Calculated properties

| Formula | Space group | System | measured | Functional | Result |
|---|---|---|---|---|---|
| quartz-type GeO$_2$ | - | uniaxial [1$\bar{1}$00] strain of -1.6% | unstrained GeO2 (P42/mnm): electronic permittivity 4.4 (along c); unstrained GeO2 (quartz, P3121): refractive index 1.735 | DFT-PBEsol | softest optical mode frequency at q = 0 (negative if unstable) 114.7 cm^-1; ε$_∞$ (isotropic average) 3.226; mean long-wavelength refractive index 1.796 |
| InBiTe$_2$ | #166 | - | - | GAM | softest optical mode frequency at q = 0 (negative if unstable) -30.36 cm^-1 |
| V5Os | Cmmm | - | - | DFT-PBEsol | softest optical mode frequency at q = 0 (negative if unstable) 189.9 cm^-1 |
| SnS2 | R-3m | - | - | HSE06+D3(BJ) | softest optical mode frequency at q = 0 (negative if unstable) 27.92 cm^-1 |